Computed values

| Crystal | Symmetry | System | measured | Functional | Remark | Result |
|---|---|---|---|---|---|---|
| orthorhombic As2Sb2SeSTe4 | Imm2, orthorhombic | - | - | DFT (PBEsol) | doubtful | density of states within about 0.2 eV of the Fermi level 0.623 states/eV per atom |
| orthorhombic ZnCdSb4 | F222, orthorhombic | - | - | DFT (PBE) | doubtful | density of states within about 0.2 eV of the Fermi level 0.052 states/eV per atom |
| SrRuO3 | I4/mcm | -2.4% uniaxial strain along [100] | SrRuO3 (Pnma): ordered moment 1.4 μB (for Ru, at a low temperature, by neutron diffraction, on a powder) | DFT (PBEsol) | - | density of states within about 0.2 eV of the Fermi level 0.544 states/eV per atom; spin polarisation near the Fermi level -17.92 %; largest spin moment on one atom 1.094 μB; energy relative to the unstrained cell 4.346 meV/atom; uniaxial stress, positive in tension -4.651 GPa |
| CsCl-type FeCo | - | - | - | DFT (PBEsol) | doubtful | density of states within about 0.2 eV of the Fermi level 0.685 states/eV per atom; mean Fermi velocity 3.509 10⁵ m/s |
| TiMo | R-3m | - | - | LAK | - | density of states within about 0.2 eV of the Fermi level 1.058 states/eV per atom; mean Fermi velocity 4.412 10⁵ m/s |
| B2 AlSc | Pm-3m, cubic | - | - | DFT (PBE) | - | density of states within about 0.2 eV of the Fermi level 0.416 states/eV per atom; mean Fermi velocity 4.569 10⁵ m/s; shear modulus (Hill average) 40.84 GPa; Young's modulus (Hill average) 104.0 GPa; elastic constant C11 91.89 GPa; elastic constant C12 68.78 GPa |
| rhombohedral tin triphosphide (SnP3) | R-3m, rhombohedral | at p = 2 GPa | - | DFT (PBE) | - | density of states within about 0.2 eV of the Fermi level 0.226 states/eV per atom |
| tetragonal RuSr2O2S2 | I4/mmm, tetragonal | (110) biaxial strain, ε = -0.75% | - | WC | - | density of states within about 0.2 eV of the Fermi level 0.512 states/eV per atom; spin polarisation near the Fermi level -31.38 %; largest spin moment on one atom 1.162 μB |